Simulation summary

Compound & Symmetry & System & experiment & Method & Remark & Result \\
\hline
Ta₂O₅ & No. 59 & under biaxial strain of +1.2% in the (001) plane & unstrained Ta2O5 (Pmmm): volume 12.73 Å³/atom (diffraction) & SevenNet-0 (machine-learned potential) & - & cell volume per atom 14.5 Å³/atom \\
ZrWS₄ & No. 7 & - & - & PBE & - & density of electronic states g(E) within roughly 0.4 eV on either side of the Fermi level 0.442 states/eV per atom \\
Pb₂HfTiO₆ & No. 38 & - & - & PBEsol+U & - & hole conductivity effective mass (directional harmonic mean) 0.519 mₑ \\
TaCo2 & I4/mmm & at 9 GPa & - & PBEsol & - & density of electronic states g(E) within roughly 0.2 eV on either side of the Fermi level 1.623 states/eV per atom; ⟨vF⟩ 1.640 10⁵ m/s; spin polarization near the Fermi level -68.43 %; highest spin magnetic moment among all atomic sites 0.793 μ_B \\
SrAg₂Hg & No. 63 & ε_[001] = +3.6%, uniaxial & - & PBE & - & cell volume per atom 25.6 Å³/atom \\
LuLaCrGa6 & F-43m & - & - & LDA & - & magnetic moment per atom 0.21 μB/atom \\
ordered In₀.₂Ga₀.₈As & No. 119 & - & - & PBEsol & - & E_form -0.28 eV atom⁻¹ \\
layered perovskite Sr₂RuO₄ & No. 139 & under biaxial strain of -4.5% in the (001) plane & - & PBEsol & - & strain perpendicular to the (001) plane 2.529 % \\
Li4Cd2SnGeS8 & Pm & at 2 GPa & - & r2SCAN & - & d_max from Ge to its first coordination shell 2.218 angstrom; volumetric change -4.362 % \\
Li₂VScO₄ & No. 10 & - & - & SevenNet-0 (machine-learned potential) & - & lowest optical-branch frequency at the BZ center (negative for an imaginary mode) -34.53 cm-1 \\
L12 Fe3Pt & Pm-3m & - & - & PBEsol & - & density of electronic states g(E) within roughly 0.2 eV on either side of the Fermi level 1.166 states/eV per atom; spin polarization near the Fermi level -32.23 %; G_Hill 63.61 GPa; E_VRH 170.8 GPa; C11 219.8 GPa; C12 161.5 GPa \\
Sr₂ZrSnO₆ & No. 87 & under biaxial strain of +2.25% in the (001) plane & - & r2SCAN & doubtful & hole conductivity effective mass (directional harmonic mean) 2.076 mₑ; elastic strain energy 11.67 meV atom⁻¹ \\
rock-salt InN & Fm-3m & - & InN (F-43m): highest zone-centre phonon 457 cm⁻¹ (film, Raman scattering) & RPBE & without LO-TO splitting & highest optical phonon frequency at Γ 236 cm-1 \\
CoCu₂Al & No. 160 & - & - & EAM (force field) & - & cell volume per atom 12.8 Å³/atom \\
HfRuSi & No. 216 & with the lattice vectors of VRuSi & - & SevenNet-l3i5 (machine-learned potential) & - & lowest optical-branch frequency at the BZ center (negative for an imaginary mode) 162.5 cm-1 \\
CdZnSSe & Pmm2 & - & - & r2SCAN & - & cell volume per atom 23.9 Å³/atom \\
K₂OsCl₄Br₂ & No. 44 & - & - & HSE06 & - & magnetic moment per atom 0.22 μB/atom \\
Fe₂Pt₃Ni₃ & No. 99 & under biaxial strain of -2% in the (001) plane & - & PBEsol & - & a-axis length 3.671 angstrom; lattice constant c 7.351 angstrom; density ρ 14.64 g/cc; average nearest-neighbour interatomic distance 2.518 angstrom; shortest center-to-vertex distance in the Ni coordination polyhedron 2.455 angstrom; d_max from Ni to its first coordination shell 2.612 angstrom \\
La₂Sc₂PbSi & No. 107 & - & - & PET-OMAD-S (machine-learned potential) & - & C44 5.42 GPa; VRH Poisson's ratio 0.341 \\
InSe & - & ultrathin sheet, biaxially strained in plane by -0.5% & - & PBE & - & electron affinity (EA) 4.44 eV \\
Co3Ni3Sn4S4 & Cm & - & - & PBEsol & - & a-axis length 9.216 angstrom; lattice constant b 5.323 angstrom; lattice constant c 9.279 angstrom; density ρ 7.406 g/cc; average nearest-neighbour interatomic distance 2.289 angstrom; cell angle beta (conventional cell) 109.7 ° \\
Au & - & - & volume 16.96 Å³/atom (diffraction) & PBE & - & cell volume per atom 18.2 Å³/atom \\
Li₂TiO₃ & No. 71 & strained +3.38% in shear between [001] and [100] & - & PBEsol & - & elastic strain energy 1.231 meV atom⁻¹; shear stress τ 1.348 GPa \\
Al₂Cu & No. 164 & under biaxial strain of -2% in the (0001) plane & - & PET-OMat-S (machine-learned potential) & without LO-TO splitting & highest optical phonon frequency at Γ 334 cm-1 \\